DFT results

When CsCdCl3 (space group R-3m) is calculated with PW91, the computed minimum direct energy gap is 3.194 eV. Experiment gives CsCdCl3 (P63/mmc) an optical gap of 4.75 eV (optical absorption).
We ran hybrid DFT (HSE06) on Be3ZnS2Se2 (space group P3m1) and found that its computed minimum direct energy gap is 4.458 eV.
When hexagonal Na6PBi (space group P-6m2) is calculated with PBEsol0, the computed minimum direct energy gap is 0.979 eV.
We ran PBE0@PBE on Tl2YAuCl6 (space group Fm-3m) and found that its computed minimum direct energy gap is 4.538 eV.
When monoclinic SnSiO4 (space group P21) ((100) in-plane biaxial strain of -1.6%) is calculated with DFT (PBE), the computed minimum direct energy gap is 2.849 eV.
We ran DFT (PBE) on tetragonal TiMgO3 (space group P4mm) (15 GPa) and found that its computed minimum direct energy gap is 3.178 eV. Measurements on TiMgO3 (geikielite, R-3) at ambient pressure find a band gap of 3.7 eV.
When Ga5AlP6 (space group C222) is calculated with DFT (PBEsol), the computed minimum direct energy gap is 1.576 eV.
When tetragonal TiSiO4 (space group P-421m) is calculated with DFT-LDA, the computed minimum direct energy gap is 1.398 eV.
We ran DFT (PBE) on Ge2SSe3 (space group C2) and found that its computed minimum direct energy gap is 1.845 eV.
We ran B3LYP on trigonal S (space group P3221) (4.5 GPa) and found that its computed minimum direct energy gap is 2.836 eV.
When cubic CsI (space group Fm-3m) is calculated with PBE+D3, the computed minimum direct energy gap is 3.825 eV. When CsI (Pm-3m) is measured, the band gap is 6.37 eV.
When rhombohedral Zn4MgO5 (space group R3m) (5 GPa) is calculated with DFT (PBE), the computed minimum direct energy gap is 0.923 eV. When Zn0.8Mg0.2O (alloy, Fm-3m) is measured, the smallest direct gap is 4.73 eV (film, abstract says band gap).
We ran AM05 on Pb2AlSbO6 (space group P4/mmm) and found that its computed minimum direct energy gap is 1.058 eV.
We ran DFT (PBE) on MgCdS2 (space group R-3m) (-2.4% uniaxial strain along [11-20]) and found that its computed minimum direct energy gap is 1.535 eV.
When tetragonal BiMnLaO (space group P4/nmm) (4 GPa) is calculated with hybrid DFT (HSE06), the computed minimum direct energy gap is 1.232 eV and the largest atomic spin magnetic moment is 4.301 Bohr magnetons.
When trigonal ZnSiN2 (space group P3m1) ((0001) in-plane biaxial strain of +2.4%) is calculated with B3LYP, the computed minimum direct energy gap is 2.075 eV.
When hexagonal ZnSe (space group P63mc) (at the lattice parameters of ZnS) is calculated with PBE0@PBE, the computed minimum direct energy gap is 3.679 eV. When unstrained ZnSe (wurtzite, P63mc) is measured, the band gap is 2.8 eV (300 K, direct).
When cubic Ge3N4 (space group I-43d) (-1.2% [110] uniaxial strain) is calculated with HSE06@PBE, the computed minimum direct energy gap is 3.371 eV.
We ran PBE0 on rhombohedral GaAlO3 (space group R3c) ((0001) in-plane biaxial strain of +3.6%) and found that its computed minimum direct energy gap is 5.946 eV. As measured, GaAlO3 (alloy, R-3c) has a band gap of 6.45 eV (film, XPS energy-loss onset).
We ran WC on cubic PbHfLaKO6 (space group F-43m) (at the lattice parameters of KLaHfTiO6) and found that its computed minimum direct energy gap is 3.147 eV.
When defect chalcopyrite Ga2ZnSe4 (space group I-4) is calculated with DFT (PBE), the computed minimum direct energy gap is 1.380 eV. Measurements on it find a band gap of 2.2 eV (defect chalcopyrite, 298 K, approximate).
We ran DFT (PBEsol) on KLiNb2O6 (space group C2) (+0.8% biaxial strain in the (001) plane) and found that its computed minimum direct energy gap is 3.610 eV.
When rhombohedral Zn4CdS5 (space group R3m) is calculated with DFT (PBEsol), the computed minimum direct energy gap is 1.518 eV. In the lab, Zn4CdS5 (alloy, F-43m) shows a band gap of 3.25 eV (film, 190 nm, optical absorption).
When orthorhombic TiSnSi2O8 (space group Cmmm) is calculated with HSEsol, the computed minimum direct energy gap is 3.521 eV.